Calculated properties

Calculations on CaAu11Si (C2/m, #12) with r²SCAN yield a calculated band gap including spin-orbit coupling of 0.00 eV. With r²SCAN, we obtain for Yb2Os2O7 (Imma, #74) a calculated band gap including spin-orbit coupling of 0.00 eV. Calculations on SrAu9Sn2 (R-3m, #166) with r²SCAN yield a calculated band gap including spin-orbit coupling of 0.00 eV. Calculations on Cu2InSn (Amm2) with r²SCAN yield a calculated band gap including spin-orbit coupling of 0.00 eV. With HSE06, we obtain for CaAg3Te3 (R-3, #148) a calculated band gap including spin-orbit coupling of 0.00 eV. With HSE06, we obtain for NaHgI (I4/mmm) a calculated band gap including spin-orbit coupling of 0.00 eV. Calculations on LaAu6Si2 (P4/mmm) with r²SCAN yield a calculated band gap including spin-orbit coupling of 0.00 eV. With HSE06, we obtain for Hf2TiNi2Pt2As4 (Pm, #6) a calculated band gap including spin-orbit coupling of 0.00 eV. With r²SCAN, we obtain for K3Hg4 (Immm) a calculated band gap including spin-orbit coupling of 0.00 eV. With r2SCAN+rVV10, we obtain for AuVTe4 (P2_1/c, #14) a calculated band gap including spin-orbit coupling of 0.00 eV. Calculations on CaNiPt3B (Cmmm, #65) with r²SCAN yield a calculated band gap including spin-orbit coupling of 0.00 eV. Calculations on SrLaPt10 (Pmmm, #47) with r²SCAN yield a calculated band gap including spin-orbit coupling of 0.00 eV. Calculations on CaCuAu4 (C2/m) with r²SCAN yield a calculated band gap including spin-orbit coupling of 0.00 eV. With r²SCAN, we obtain for BaIrSn (C2/m) a calculated band gap including spin-orbit coupling of 0.00 eV. With r²SCAN, we obtain for In6Sn5 (C2/m, #12) a calculated band gap including spin-orbit coupling of 0.00 eV. With r2SCAN+rVV10, we obtain for Ce2Th2Te7 (Cm) a calculated band gap including spin-orbit coupling of 0.00 eV. With r²SCAN, we obtain for BiPdF6 (Fm-3m, #225) a calculated band gap including spin-orbit coupling of 0.00 eV. Calculations on Y2W2Si2C (C2/m, #12) with r²SCAN yield a calculated band gap including spin-orbit coupling of 0.00 eV. Calculations on Ba2Pd4Zn3Sn (P-4m2, #115) with r²SCAN yield a calculated band gap including spin-orbit coupling of 0.00 eV. Calculations on Ta3CrGa2C2 (P3m1, #156) with r²SCAN yield a calculated band gap including spin-orbit coupling of 0.00 eV. Calculations on Ba3Pt3Zn2 (Cmcm, #63) with r²SCAN yield a calculated band gap including spin-orbit coupling of 0.00 eV. Calculations on Hf4NiZn (P4/mcc, #124) with r²SCAN yield a calculated band gap including spin-orbit coupling of 0.00 eV. With HSE06, we obtain for Y4Bi3P (Cmmm, #65) a calculated band gap including spin-orbit coupling of 0.00 eV. With HSE06, we obtain for PdAu2Bi2Sb2 (C2/m, #12) a calculated band gap including spin-orbit coupling of 0.00 eV. Calculations on Pd2Te (I4/mmm, #139) with r²SCAN yield a calculated band gap including spin-orbit coupling of 0.00 eV. In experiments on Sn (Fd-3m), the band gap is 0 eV (at an unstated temperature). With r²SCAN, we obtain for Sn (P6_3/mmc, #194) a calculated band gap including spin-orbit coupling of 0.00 eV. Calculations on La3SbP2 (Immm) with HSE06 yield a calculated band gap including spin-orbit coupling of 0.00 eV. With r²SCAN, we obtain for La2Fe3Sn5 (C2/m) a calculated band gap including spin-orbit coupling of 0.00 eV. With r²SCAN, we obtain for Sc4Ru2GaSn (R-3m, #166) a calculated band gap including spin-orbit coupling of 0.00 eV. Calculations on Tl4PbU3O12 (Im-3m) with r²SCAN yield a calculated band gap including spin-orbit coupling of 1.50 eV. With r2SCAN+rVV10, we obtain for K4La3NpTe8 (R-3m, #166) a calculated band gap including spin-orbit coupling of 1.07 eV. With r²SCAN, we obtain for Fr2Rh3O4 (Fmmm, #69) a calculated band gap including spin-orbit coupling of 0.00 eV.